First-principles data

When rock-salt lanthanum phosphide is calculated with SCAN (remark: doubtful: the gap is so narrow that the bands may be crossed or inverted), the calculated energy band gap is 0.10 eV.

As measured, unstrained PtS (P42/mmc) has an optical gap of 0.8 eV (300 K, direct). When platinum(II) sulfide (PtS) (space group P4$_2$/mmc, no. 131) (-3% equibiaxial strain in (001)) is calculated with HSE06@PBE, the calculated energy band gap is 1.33 eV.

We ran PBE0@PBE on B2NP (space group P-4m2) (-1.5% biaxial strain in the (001) plane) and found that its calculated energy band gap is 2.68 eV.

Measurements on K2PdBr4 (P4/mmm) find an optical gap of 1.82 eV (single crystal, 8 K, optical absorption). We ran SCAN on potassium tetrabromopalladate(II) (K$_2$PdBr$_4$) (space group P4/mmm, no. 123) and found that its calculated energy band gap is 1.48 eV.